Computed values

Crystal  Space group  System  Theory  Atomic volume [Å3/atom]  experiment
osmium dioxide  C2/m  -  r²SCAN  10.5  OsO2 (P42/mnm): volume 10.75 Å³/atom (diffraction)
LiSiBO$_4$  C222$_1$  -  r²SCAN  9.4  LiSiBO4 (I-4): volume 9.29 Å³/atom (diffraction)
Na2MnKrI4  I-42m  -  r²SCAN  43.7  -
NaGa$_2$H$_7$  C2/c  -  r²SCAN  15.2  -
Cu$_2$VPN$_4$  I$\bar{4}$  -  r2SCAN+rVV10  10.2  -
LiMnH$_3$  R3c  -  r²SCAN  8.8  -
Cs$_2$CdTe$_2$  Ibam  -  GGA-PBE  47.5  -
Pd(BF$_4$)F  Cmcm  -  r²SCAN  16.3  -
TiIrGe  Pnma  NSP calculation  r²SCAN  15.2  -
Mn$_3$SbTe$_2$  P6$_3$/mmc  -  r²SCAN  23.8  -
bismuth thiophosphate  P4/nbm  -  HSE06+D3  22.0  BiPS4 (Ibca): volume 24.13 Å³/atom (diffraction)
B4TeSe5  P1  -  r2SCAN+rVV10  25.8  -
U$_3$Hf$_9$Re$_2$  P6$_3$/mmc  -  r²SCAN  21.3  -
Th$_2$SbON  I$\bar{4}$m2  -  r2SCAN+D4  21.0  -
Li2CuInAs2  I-42d  -  r2SCAN+rVV10  18.1  -
SrIn4  R-3m  -  r²SCAN  33.1  -
ThPdSn  Pnma  NSP calculation  r²SCAN  23.7  -
V$_2$F$_7$  Pna2$_1$  -  r2SCAN+U+rVV10  13.6  -
Na$_3$CuGe$_4$  Pmmn  -  GGA-PBE  23.9  -
ZrTiNi2Sn2  R3m  -  r²SCAN  18.1  -
Co$_2$V$_4$O$_{13}$  C2/m  -  r2SCAN+U  12.5  -
NaAgPdBr$_6$  R3  -  r2SCAN+rVV10  26.9  -
Ba$_4$Sb$_2$IBr  R$\bar{3}$m  -  r2SCAN+rVV10  43.3  -
Mg$_3$Br$_4$Cl$_2$  C2/c  -  r2SCAN+rVV10  25.1  -
KFe$_4$As$_4$  Cmmm  -  r2SCAN+rVV10  22.7  -
Ba3Mn2O5  C2/m  -  r2SCAN+U  17.3  -
RaNpO$_3$  Imma  -  GGA-PBE  17.6  -
K$_4$Ac$_7$Cl$_{25}$  Pm  -  HSEsol  28.8  -
LiInSiTe$_4$  I$\bar{4}$  -  r²SCAN  32.6  -
B-type neodymium oxide  C2/m  -  r²SCAN  15.8  Nd2O3 (P321): volume 15.35 Å³/atom (diffraction)
Ti2NbAl  Fm-3m  -  r²SCAN  16.7  -
Pb$_2$WO$_5$  P4mm  -  vdW-DF-cx  17.5  -